* PrAs [Fm-3m]: RPBE volume 29 Å³/atom [measured: volume = 26.96 Å³/atom (diffraction)]
* PrAlO3 [R-3c]: PBEsol volume 11 Å³/atom [measured: volume = 10.78 Å³/atom (diffraction)]